## Ta3Ag in Cmmm
EAM (force field) results
remark: doubtful: it relaxed to a cell whose proportions differ from the given one's by over 8%
volume: 18.2 Å³ per atom

## Zr$_2$RuSi$_2$ in Immm, No. 71, uniaxially strained by -1% along [001]
PET-OMat-S (machine-learned potential) results
volume: 16.8 Å³ per atom

## MgCd$_2$Zn$_3$Te$_6$ in P3m1, No. 156
PBEsol+D3(BJ) results
volume: 30.6 Å³ per atom

## BaOs$_2$O$_6$ in P$\bar{3}$1m, No. 162
SevenNet-l3i5 (machine-learned potential) results
volume: 15.6 Å³ per atom

## Nb$_2$CuAl$_3$ in R$\bar{3}$m, No. 166
r2SCAN+D3(BJ)-ATM results
volume: 14.9 Å³ per atom

## ordered Mg$_{0.5}$Cd$_{0.5}$S in P$\bar{4}$m2, No. 115, biaxial ε$_∥$ = -3.6%, (001) plane
mBEEF results
volume: 23.5 Å³ per atom

## Cu$_2$CdGeSe$_3$S in P1, No. 1
r2SCANh results
volume: 22.2 Å³ per atom

## AgAl3IrMo3 in P3m1
BLYP results
volume: 17.5 Å³ per atom

## Rh5Zn in P4/mmm
rVV10 results
volume: 14.4 Å³ per atom

## orthorhombic vanadia in Pmmn, No. 59
PET-MAD-S 1.6 (machine-learned potential) results
volume: 13.0 Å³ per atom
expt.: volume 12.65 Å³/atom (diffraction)

## CaAuGe in P$\bar{6}$m2, No. 187
optB86b-vdW+U results
volume: 21.3 Å³ per atom
expt.: CaAuGe (Pnma): volume 20.76 Å³/atom (diffraction)

## ordered Na$_3$AlAs$_{1.5}$P$_{0.5}$ in Cm, No. 8
r2SCAN results
volume: 23.6 Å³ per atom

## TiPdNiIn in F$\bar{4}$3m, No. 216
HSE06 results
volume: 15.2 Å³ per atom

## Zr$_2$WIn in P4/mmm, No. 123
MS-PBEl results
volume: 20.4 Å³ per atom

## MnSb$_2$ (manganese diantimonide) in I4/mcm, No. 140
rev-vdW-DF2 results
volume: 20.5 Å³ per atom

## YPdP in P6$_3$/mmc, No. 194, biaxial ε$_∥$ = +3%, (0001) plane
PBEsol results
volume: 18.8 Å³ per atom

## BeCdSi$_2$As$_4$ in I$\bar{4}$, No. 82, uniaxially strained by -2.25% along [001]
TPSSh results
volume: 21.3 Å³ per atom

## ordered Ga$_{0.4}$Al$_{0.6}$As in R3m, No. 160
GFN1-xTB (tight binding) results
volume: 22.6 Å³ per atom

## Zr2SSe3 in P-3m1
BEEF-vdW results
volume: 27.1 Å³ per atom

## Ga$_3$Al$_2$Bi$_3$Sb$_2$ in C2, No. 5
LDA results
volume: 29.6 Å³ per atom

## ScPS$_4$ (scandium thiophosphate) in P$\bar{1}$, No. 2
HSE06+D3(BJ) results
volume: 20.7 Å³ per atom

## HfTi$_2$Zr$_6$Ag$_3$ in Cmmm, No. 65
PBEsol results
volume: 19.8 Å³ per atom

## MgMoPt$_6$ in P4/mmm, No. 123
PBEsol results
volume: 15.0 Å³ per atom

## Zr$_2$N$_2$Se in P$\bar{3}$m1, No. 164
PET-OMat-S (machine-learned potential) results
volume: 15.5 Å³ per atom

## TlCu$_3$O$_2$ in P2, No. 3, under an applied pressure of 10 GPa
PET-MAD-S 1.6 (machine-learned potential) results
volume: 13.3 Å³ per atom

## ordered CuIn$_{0.5}$Al$_{0.5}$S$_2$ in I$\bar{4}$2m, No. 121, uniaxially strained by -3% along [001]
r2SCAN+D3(BJ)-ATM results
volume: 19.3 Å³ per atom

## TaZn$_3$ in Pm$\bar{3}$m, No. 221
LDA results
volume: 13.9 Å³ per atom

## K$_2$TiCl$_6$ (potassium hexachlorotitanate(IV)) in P$\bar{3}$m1, No. 164
r2SCAN results
volume: 26.2 Å³ per atom
expt.: K2TiCl6 (Fm-3m): volume 26.08 Å³/atom (diffraction)

## Hg$_3$Zn$_3$Se$_4$Te$_2$ in Cm, No. 8
r2SCAN results
volume: 28.0 Å³ per atom

## Zr$_3$Si$_5$ in P$\bar{6}$2m, No. 189
MS0 results
volume: 16.7 Å³ per atom

## RhPd$_5$ in P4/mmm, No. 123, biaxial ε$_∥$ = -3%, (100) plane
PET-OMat-S (machine-learned potential) results
volume: 14.7 Å³ per atom

## Mg$_2$Al$_2$Se$_3$Te$_2$ in P$\bar{3}$m1, No. 164
rVV10 results
volume: 27.0 Å³ per atom